{"compound": "Ti3VC2Sb2", "space_group": "P3m1", "system": "(11-20) surface, 4.8 Å film", "method": "DFT-LDA", "calculated energy band gap [eV]": 0.00}
{"compound": "Cu6La2Sr", "system": "(10-10)-oriented film, thickness ≈ 13 Å, indexed as {11-20} in the underlying hexagonal cell", "method": "HISS", "calculated energy band gap [eV]": 0.00}
{"compound": "Ag5Al", "space_group": "C2/m", "method": "WC", "calculated energy band gap [eV]": 0.00}
{"compound": "LuPb2", "space_group": "I4/mmm", "system": "(100) surface plane, thickness t = 7.7 Å", "method": "r2SCAN meta-GGA", "calculated energy band gap [eV]": 0.00}
{"compound": "IrRh3", "space_group": "I4/mmm", "system": "(100) surface, 7.6 Å film", "method": "HSE06 hybrid DFT", "calculated energy band gap [eV]": 0.00}
{"compound": "BaCu2Se2", "space_group": "Pnma", "method": "HSE12s", "calculated energy band gap [eV]": 1.77, "lab value": "band gap = 1.8 eV (powder, 295 K, diffuse reflectance)"}
{"compound": "O5VW", "space_group": "P1", "method": "HSE12", "calculated energy band gap [eV]": 2.16}
{"compound": "Cs2SnHg2Te4", "space_group": "C2/m", "method": "HSE06 hybrid DFT", "calculated energy band gap [eV]": 0.76}